DFT results

## Nb-Ir-Pd compound Nb2IrPd (P4/mmm, #123)
DFT-PBEsol results
calculated bandgap: 0.00 eV

## La-Ni-Ga compound LaNi2Ga (P6_3/mmc, #194), (10-10) slab, thickness t = 14.4 Å
r²SCAN+rVV10 results
calculated bandgap: 0.00 eV

## Mg-Ni-In compound Mg3Ni2In2 (R-3m, #166), (10-11) slab, thickness t = 11.5 Å
DFT-PBEsol results
calculated bandgap: 0.00 eV

## Nb-Co-In compound Nb2Co2In (P4/mbm, #127), (100) slab, thickness t = 7.0 Å
MS0 results
calculated bandgap: 0.00 eV

## cesium strontium chloride (CsSrCl3) (P4/mbm, #127)
HSE12s results
calculated bandgap: 6.59 eV

## potassium tantalum oxide (KTaO3) (P4mm, #99)
MN15 results
calculated bandgap: 5.25 eV
measured: KTaO3 (perovskite, Pm-3m): band gap = 3.5 eV (approximate)

## Sr-Ca-Au compound Sr2CaAu (Pnma, #62), (010) slab, thickness t = 20.6 Å
DFT-PBEsol results
calculated bandgap: 0.00 eV

## CrB-type GeY, (110) slab, thickness t = 11.8 Å
r²SCAN+D3(BJ) results
calculated bandgap: 0.00 eV
measured: bulk GeY (Cmcm): band gap = 0 eV (metallic, no gap)

## Pt-Cu compound Pt5Cu7 (C2/m, #12), (010) slab, thickness t = 4.0 Å
DFT-HSE06 results
calculated bandgap: 0.00 eV

## AgZnPS4 (I-4), (100) surface, 5.7 Å film
DFT-HSE06 results
calculated bandgap: 3.62 eV
measured: bulk AgZnPS4 (Pna21): band gap = 2.76 eV (powder, optical gap)

## S2Sb5Se5 (C2/m, #12), (100) slab, thickness t = 19.7 Å
DFT-HSE06 results
calculated bandgap: 0.00 eV

## rubidium magnesium silver telluride (RbMgAgTe2), slab model of the (100) surface, ≈9-Å-thick layer
N12-SX results
calculated bandgap: 2.19 eV

## Ca-La-Rh compound Ca2LaRh (Cmcm, #63)
DFT-PBEsol results
calculated bandgap: 0.00 eV

## Ti-Mo-Ni compound Ti4MoNi (P4/mmm, #123)
SOGGA results
calculated bandgap: 0.00 eV

## BrCl5HOs (Cm, #8)
HSE06+D3 results
calculated bandgap: 1.92 eV

## barium molybdenum oxide (Ba3MoO6) (C2/m, #12), (010) slab, thickness t = 9.1 Å
r²SCAN+D3(BJ) results
remark: doubtful: the cells may differ in a second way, such as a distortion that only some of them made, so their differences needn't come from the stated change
calculated bandgap: 2.00 eV

## CaPRu2Si (Fmm2, #42)
DFT-r2SCAN results
calculated bandgap: 0.00 eV

## Au-Cu compound AuCu3 (Pmmm, #47), (110) slab, thickness t = 6.4 Å
DFT-HSE06 results
calculated bandgap: 0.00 eV
measured: bulk AuCu3 (Fm-3m): band gap = 0 eV (a metal, no gap)

## Ba2HfS2Se2 (I4/mmm, #139)
DFT-r2SCAN results
calculated bandgap: 1.02 eV

## Hf2Zr2MoWIr2 (P-4m2)
DFT-PBEsol results
calculated bandgap: 0.00 eV

## AuGeP2 (I-42d, #122), (110) slab, thickness t = 7.8 Å
DFT-HSE06 results
calculated bandgap: 0.38 eV

## Ca-Mg-In compound CaMgIn (P4/nmm, #129)
DFT-HSE06 results
calculated bandgap: 0.00 eV

## KGdS2 (R-3m)
DFT-r2SCAN results
calculated bandgap: 2.38 eV
measured: KGdS2 (R-3m): band gap = 3.76 eV (doped, band edge in photoluminescence excitation)

## CoPtCu2 (P4mm), (110) surface, 7.5 Å film
DFT (LDA) results
calculated bandgap: 0.00 eV

## Ru-Co-Ni compound RuCo4Ni2 (I4mm, #107)
DFT-PBEsol results
calculated bandgap: 0.00 eV

## CaClInO2 (C2/m, #12), (100) slab, thickness t = 5.4 Å
DFT-PBEsol results
calculated bandgap: 1.64 eV

## LiPoO2Br (P21/m), (001) surface, 7.2 Å film
DFT-HSE06 results
calculated bandgap: 2.79 eV

## AuAl (P4/nmm)
DFT-HSE06 results
calculated bandgap: 0.00 eV
measured: AuAl (monoclinic B31, P21/m): band gap = 0 eV (metallic, no gap)

## Au2Ag6Sb (Immm), (010) surface, 8.7 Å film
HISS results
calculated bandgap: 0.00 eV

## Ba3I2Si (Fddd, #70), (010) slab, thickness t = 3.5 Å
DFT-PBEsol results
calculated bandgap: 0.48 eV

## Ti-Ag compound Ti2Ag (I4/mmm, #139), (101) slab, thickness t = 5.6 Å
DFT-HSE06 results
calculated bandgap: 0.00 eV

## silver chloride (AgCl) (P4_2/mnm, #136)
DFT (LDA) results
calculated bandgap: 0.95 eV
measured: AgCl (Fm-3m): band gap = 3.25 eV (4.2 K, optical absorption)